DFT results

According to MS-PBEl, tellurium-site antimony (Sb_Te) in stannite-type Cu2SiTe4Zn (on 1 of 16 sublattice sites) (remark: doubtful: it includes the strain energy of another functional's geometry) has a substitutional energy of 0.8 eV.
At the HISS level, cadmium-site copper (Cu_Cd) in CdGaInO4 [Cm] (on 1 of 4 sublattice sites) shows a theoretical largest eigenvalue gap in the neighborhood of the Fermi level of 3.184 eV, a theoretical energy gap between occupied and unoccupied states of 3.184 eV, a total spin magnetic moment of the cell of 1 Bohr magnetons and a largest single-site spin moment (m_max) of 0.795 Bohr magnetons.
At the PET-OMat-S+D3(BJ) (machine-learned potential) level, sulfur-site phosphorus (P_S) in Cs2I5STa [I4mm] (on 1 of 4 sublattice sites) shows a substitutional energy of 2.7 eV.
According to MS-B86bl, Nb substituting for Hf (site 2 of 3) in Hf3W3C4Si2 [P3m1] (16.7% Nb) has a mean density of states in a window of roughly ±0.4 eV centred on EF of 0.412 states/eV per atom.
At the HSE level, Mg2SSe8TeZn8 [C2] shows a ρ of 4.732 g/cm³, an average nearest-neighbor distance of 2.464 Å, an a-axis length of 5.753 Å, a lattice parameter b of 28.91 Å, a lattice parameter c of 5.752 Å and a lattice parameter β (conventional cell) of 90.00 deg.
According to r²SCAN, a neutral indium antisite on the gallium site (In_Ga) (site 1 of 2) in ordered BaIn0.5Ga1.5 [Fmmm] (24 atoms per supercell, pure elements as reference) has a ΔEf of 0.1 eV.
At the WC level, the (1 0 1) surface plane of AgY3Zn2 [P4/mmm] (10.1 Å thin film) shows a mean density of states in a window of roughly ±0.2 eV centred on EF of 1.024 states/eV per atom.
According to GGA-PBEsol, a neutral missing fluorine atom (V_F) (5-fold site) in CuF5Fr2 [P4/mmm] (32 atoms per supercell, pure elements as reference) (remark: doubtful: the cell isn't fully relaxed) has a ΔEf of 1.6 eV.
At the HISS+SOC level, a (001) slab of AlBiO3 (roughly 10 angstroms thick, using the ordered phase's crystallographic axes) shows a theoretical direct gap Eg,dir of 3.117 eV.
According to r²SCAN, Li4Nb5O32Ta7 [P1] (remark: doubtful) has an electron band mass of 4.04 m_e.
At the r²SCAN level, the (1 1 0) surface plane of Al5Ni2Pt2Rh [P4/mmm] (4.2 Å thin film) shows an average nearest-neighbor distance of 2.487 Å, a slab thickness between the outermost nuclei of 2.229 Å and a shortest interatomic distance d_min of 2.432 Å.
According to TASK, a neutral missing platinum atom (V_Pt) (next to 4 Mo and 8 Pt) in MgMoPt6 [P4/mmm] (32 atoms/cell) has a mean density of states in a window of roughly ±0.4 eV centred on EF of 0.601 states/eV per atom.
At the LDA level, Pt substituting for Ni in Mg2Ni3B [R-3m] (1 in 12) (remark: doubtful: it includes the strain energy of another functional's geometry) shows a substitutional energy of -0.7 eV.
At the LDA level, Al4GaInSSe5 [Cm] shows a theoretical energy band gap of 1.1 eV.
According to r²SCAN, zinc-site titanium (Ti_Zn) (site 2 of 3) in Mo2O9Zn3 [P21/m] (on 1 of 6 sublattice sites) has a total spin magnetic moment of the cell of 2 Bohr magnetons and a largest single-site spin moment (m_max) of 0.644 Bohr magnetons.
According to GGA-PBEsol, CCsO3 [R-3c] (remark: without LO-TO splitting) has an ω_max(Γ) of 1428 cm-1.
According to BEEF-vdW, B4Mo3TaW4 [Amm2] has a mean density of states in a window of roughly ±0.4 eV centred on EF of 0.533 states/eV per atom.
According to r2SCAN+SOC, the (100) surface of YPt2GaGe [P4/nmm] (8.3 Å film) (remark: doubtful: it includes the strain energy of another functional's geometry) has a surface energy per unit area of 1.3 J/m2.
At the r²SCAN level, Pt substituting for Ni in Ni2Si3 [P63/mmc] (1 in 12) shows a substitutional energy of -0.3 eV.
At the GGA-PBEsol level, Ge2NiPr [Cmcm] shows a magnetic moment per atom of 0.5 Bohr magnetons per atom. When it is measured, the saturation moment per atom is 0.6375 μB (along b, 5 K, SQUID magnetometry at 5 T along the easy b axis).
According to GGA-PBEsol, AlGa2Y6 [P-62m] has a mean density of states in a window of roughly ±0.2 eV centred on EF of 1.410 states/eV per atom, a G_Hill of 20.56 GPa, a Young's modulus (Voigt–Reuss–Hill average) of 55.05 GPa, an elastic stiffness c11 of 76.23 GPa, an elastic stiffness c12 of 49.81 GPa and an elastic stiffness c13 of 46.51 GPa.
According to LDA, the (11-20) surface plane of K6O2Se [P-31m] (6.9 Å thin film) has an ionization energy of 1.9 eV.
At the r²SCAN level, a (110) slab of Pd5Sn (thickness ≈ 9 Å, indexed as {111} in the underlying cubic cell) shows an E_vac − EF of 5.0 eV.
At the LDA level, the (100) surface of MgLaCu2Al [I-4m2] (4.1 Å film) (remark: doubtful: it includes the strain energy of another functional's geometry) shows a surface energy per unit area of 1.2 J/m2.
According to r²SCAN, BiO3Sc [R-3] has an a-axis length of 5.722 Å and a lattice parameter c of 14.65 Å.
At the rVV10 level, CaO3Sn2 [Pnma] shows a bulk modulus B0 of 31 GPa.
According to GGA-PBEsol, palladium-site silver (Ag_Pd) (next to 8 Pd and 4 Te) in Au2Pd5Te [C2/m] (on 1 of 20 sublattice sites) has a substitutional energy of 0.2 eV.
According to HSE12s, the (10-10) surface plane of Ag2CrO2 [P-3m1] (7.6 Å thin film) has a magnetic moment per atom of 0.6 Bohr magnetons per atom.
According to MACE-MPA-0 (machine-learned potential), Ba2NiO4 [I4/mmm] has a volume of 16 Å³/atom.
At the r²SCAN level, the (1 1 0) surface plane of IrSiTa [Pnma] (6.5 Å thin film) shows an average nearest-neighbor distance of 2.413 Å, a slab thickness between the outermost nuclei of 5.579 Å and a shortest interatomic distance d_min of 2.256 Å.
According to HSE12, the (010) surface of Mn3Fe2Co [Cmm2] (3.9 Å film) (remark: doubtful: it includes the strain energy of another functional's geometry) has a surface energy per unit area of 1.7 J/m2.
At the r²SCAN level, substitutional nickel (Ni_Rh) in Rh (rhodium) (on 1 of 27 sublattice sites) shows a mean density of states in a window of roughly ±0.4 eV centred on EF of 1.412 states/eV per atom.